Computed values

Cu4Ag3 (I4/mmm), (001) plane strained biaxially by -1% by EAM (force field) (remark: doubtful: it relaxed to a cell whose proportions differ from the given one's by over 8%) -> cell volume per atom 14 Å³ per atom
Al2Ti4CN (P-31m) by PET-OMat-S (machine-learned potential) -> cell volume per atom 14 Å³ per atom
TiHf2Se6 (C2/m), [010] axis strained uniaxially by +0.5% by r2SCAN+D3(BJ) -> cell volume per atom 24 Å³ per atom
ZnLi2Br2I2 (P1) by MACE-MPA-0 (machine-learned potential) -> cell volume per atom 33 Å³ per atom
PdRu2Co (P4/mmm) by DFT (PBEsol) -> cell volume per atom 13 Å³ per atom
ordered V3Sn0.5Si0.25Ge0.25 (Fm-3) by r2SCAN meta-GGA -> cell volume per atom 14 Å³ per atom
Al3Co4Nb (I4/mmm) by r2SCAN+rVV10 -> cell volume per atom 12 Å³ per atom
PtTi3 (Cmcm) by N12 -> cell volume per atom 16 Å³ per atom [experimental value: PtTi3 (Pm-3n): volume 15.91 Å³/atom (diffraction)]
AgCuPS4 (I-4) by MACE-MPA-0 (machine-learned potential) -> cell volume per atom 22 Å³ per atom
MnAlCl6 (C2/m) by rev-vdW-DF2 -> cell volume per atom 22 Å³ per atom
Pt2Mo-type Ni2V by BEEF-vdW -> cell volume per atom 12 Å³ per atom [experimental value: volume 11.57 Å³/atom (diffraction)]
Al3GaBP5 (R3m) by r2SCAN meta-GGA -> cell volume per atom 19 Å³ per atom
ordered Sn0.25Ge0.125Si0.625 (P1) by DFT (PBEsol) -> cell volume per atom 24 Å³ per atom
SnZr2C MAX phase by SG4 -> cell volume per atom 18 Å³ per atom
SnB2Te4 (I422) by PET-OMat-S (machine-learned potential) -> cell volume per atom 27 Å³ per atom
CO2-III (Cmce), at 2 GPa by DFT-LDA -> cell volume per atom 11 Å³ per atom [experimental value: CO2 (Pa-3) at ambient pressure: volume 14.82 Å³/atom (150 K, diffraction)]